According to r2SCAN, PbSi2Ge3 [Cm] (+2.25% biaxial strain in the (100) plane) has an average volume per atom of 25 Å³/atom. At the r2SCAN level, TiCoNiAl [P4mm, no. 99] shows a N(E) within ~0.2 eV of E_F of 0.452 states/eV per atom, a ⟨v_F⟩ of 4.124 10⁵ m/s, a spin polarisation of the electronic states near the Fermi level of 39.94 % and a maximum atom-resolved spin moment of 1.251 μ_B. According to MACE-MPA-0+D3(BJ) (machine-learned potential), InGa5As6 [Pmm2, no. 25] (+2.25% shear, axes [001] and [100]) has an energy relative to the unstrained structure of 1.685 meV per atom and a shear stress of 1.007 GPa. According to AM05, Mg2GeHgO4 [R3m, no. 160] has a N(E) within ~0.2 eV of E_F of 0.192 states/eV per atom. At the B3LYP level, tetragonal GeS2 [I-42d, no. 122] shows a theoretical energy gap of 3.8 eV. In experiments on GeS2 (phase not stated), the band gap is 3.4 eV. At the PET-OMAD-S (machine-learned potential) level, PtAu [P-6m2] (+2.25% biaxial strain in the (0001) plane, other dimensions held) shows an energy relative to the unstrained structure of 25.52 meV per atom and a half-trace of the in-plane stress tensor (compression negative) of 10.11 GPa. According to PBEsol, Co3NiIn2 [Amm2, no. 38] has an average volume per atom of 13 Å³/atom. According to PBE, PdCrO2 [C2/m] (-1.5% biaxial strain in the (010) plane) has a maximum distance from Pd to its first-shell neighbors of 2.000 Å and a strain along the (010) plane normal of 1.319 %. According to PET-MAD-S 1.6 (machine-learned potential), InAlP2 [P-4m2, no. 115] (ε_biax = +0.8% in the (001) plane) has a frequency of the lowest Γ-point optical mode (negative values denote imaginary frequencies) of 105.5 cm-1. According to MACE-MPA-0 (machine-learned potential), RhCo [P-6m2, no. 187] (ε_biax = +1% in the (11-20) plane) has an energy relative to the unstrained structure of 3.400 meV per atom and a half-trace of the in-plane stress tensor (compression negative) of 4.176 GPa. At the PBEsol level, Y4GaN5 [R-3m, no. 166] (cell parameters taken from Sc4GaN5) (remark: doubtful: the gap is so narrow that the bands may be crossed or inverted) shows a theoretical energy gap of 0.1 eV. According to PBE, Ti2SiGe3 [Pc] has a formation energy of -0.4 eV/atom. According to PBE, NbPt2Si3 [Pmc2_1, no. 26] (remark: doubtful: it includes the strain energy of another functional's geometry) has a formation energy of -0.6 eV/atom. According to CHGNet 0.3.0 (machine-learned potential), rock-salt LaSe has a modulus of rigidity (Hill average) of 19.37 GPa, a Young's modulus (Voigt–Reuss–Hill average) of 53.32 GPa, an elastic stiffness c11 of 132.3 GPa, an elastic stiffness c12 of 41.64 GPa, an elastic stiffness c44 of 10.04 GPa and a ν_H of 0.376. According to PBEsol, LiSr3IrO6 [R-3c, no. 167] (ε_biax = +1% in the (0001) plane) has a length of lattice vector a of 9.682 Å, a c lattice constant of 11.02 Å, a theoretical density of 6.215 g/cc, an avg. NN distance r_NN of 2.140 Å, a shortest bond length from Li to its first coordination sphere of 2.247 Å and a maximum distance from Li to its first-shell neighbors of 2.247 Å. At the r2SCAN level, alpha-Zr (remark: without LO-TO splitting) shows a highest optical phonon frequency at Γ of 145 cm-1. At the PBE level, Ba2Mn2Sb2O [P6_3/mmc, no. 194] (-1.5% axial strain in the [0001] direction) shows a ⟨ε_⊥⟩ of 0.325 %. According to PBE, CoAuCu [P3m1] has a length of lattice vector a of 2.738 Å, a c lattice constant of 12.93 Å, a theoretical density of 12.64 g/cc, an avg. NN distance r_NN of 2.589 Å, a shortest bond length from Cu to its first coordination sphere of 2.514 Å and a maximum distance from Cu to its first-shell neighbors of 2.763 Å. At the PET-MAD-S 1.6 (machine-learned potential) level, SrTl [Pm-3m, no. 221] shows an average volume per atom of 33 Å³/atom. In the lab, SrTl (Pm-3m) shows a volume of 32.58 Å³/atom (diffraction). At the r2SCAN level, VNbO4 [Cmmm] (-4.5% uniaxial strain along [100]) shows a N(E) within ~0.2 eV of E_F of 0.329 states/eV per atom, a spin polarisation of the electronic states near the Fermi level of 87.70 % and a maximum atom-resolved spin moment of 1.395 μ_B. According to CHGNet 0.3.0 (machine-learned potential), MnAu [Pm-3m] (on the lattice of MnZn) has an elastic stiffness c11 of 261.2 GPa, an elastic stiffness c12 of 272.6 GPa and an elastic stiffness c44 of 91.08 GPa. According to PBE, tetragonal HfO2 has an average ε_∞ of 5.024, an isotropically averaged refractive index n(λ → ∞) of 2.241 and an extraordinary minus ordinary refractive index of -0.119. Experimentally, HfO2 (phase not stated) has an electronic permittivity of 4 (refractive index squared) and a refractive index of 2.122 (at 589 nm). At the RPBE level, Hf3ZrO8 [P-4m2, no. 115] (remark: doubtful) shows a hole effective mass (harmonic mean over directions) of 1.298 m_e. At the r2SCAN level, Ge3Si [P3m1, no. 156] (ε_biax = -1.5% in the (0001) plane) shows a theoretical smallest valence-to-conduction band gap at the same k-point of 0.689 eV. At the PBE+D3(BJ) level, Cs2Zn3N2O [P6/mmm, no. 191] shows an average volume per atom of 29 Å³/atom. According to r2SCAN, MgAl3 [Cmmm, no. 65] (+3% (001) biaxial strain, out-of-plane dimension fixed) has a N(E) within ~0.2 eV of E_F of 0.380 states/eV per atom and a half-trace of the in-plane stress tensor (compression negative) of 4.436 GPa. At the SevenNet-l3i5 (machine-learned potential) level, SnSiC2 [P3m1] (P3m1 order with 12% unlike pairs) shows a configurational energy relative to the ordered P3m1 structure containing 25% unlike pairs of 5.075 meV per atom. At the PW91+SOC level, an isolated sheet of GeTe shows an ionization potential (IP) of 4.3 eV. According to GFN1-xTB (tight binding), Nb2WMoSe8 [Imm2, no. 44] (ε_biax = +2% in the (010) plane) has a N(E) within ~0.4 eV of E_F of 0.538 states/eV per atom, an energy relative to the unstrained structure of 6.693 meV per atom and a half-trace of the in-plane stress tensor (compression negative) of 2.736 GPa. According to PBEsol, LaGe2TaO8 [I-4m2, no. 119] has an average volume per atom of 13 Å³/atom. At the PET-OMat-S (machine-learned potential) level, cubic MnTi2O4 (+2% axial strain in the [001] direction) shows an energy relative to the unstrained structure of 0.682 meV per atom and an axial stress under uniaxial loading (tensile positive) of 1.349 GPa. At the LDA level, TiSiO4 [Cmmm, no. 65] shows an electron effective mass m* of 0.81 m_e.